CaIrNiP2 (I-4m2) by PBEsol → volume per atom 14.8 Å3/atom
HfTiMoPt (P4mm) by LDA → volume per atom 16.1 Å3/atom
YMoN3 (Cmcm) by PBEsol → volume per atom 13.2 Å3/atom
Rb2CsKAg4Se4 (C2/m) by LDA → volume per atom 27.6 Å3/atom
TiCrRu2Ir4 (P4/mmm) by PET-OMat-S (machine-learned potential) → volume per atom 14.1 Å3/atom
Ti3O (Cmcm) by PBEsol → volume per atom 14.0 Å3/atom [lab value: Ti3O (P-31c): volume 13.72 Å³/atom (diffraction)]
PtPdNi2Si2 (P4mm) by rMS-RPBEl → volume per atom 12.6 Å3/atom
Ga3P2Sb (P3m1) by PET-OMAD-S (machine-learned potential) → volume per atom 22.7 Å3/atom
GaAl4N5 (R3m), at 4 GPa by PET-OMat-S (machine-learned potential) → volume per atom 10.7 Å3/atom
SeO2 (Fdd2) by TM → volume per atom 13.5 Å3/atom [lab value: SeO2 (P42/mbc): volume 14.65 Å³/atom (173 K, diffraction)]
PtSe (R3m) by r2SCAN → volume per atom 19.2 Å3/atom
gamma-TiAl by r2SCAN → volume per atom 16.1 Å3/atom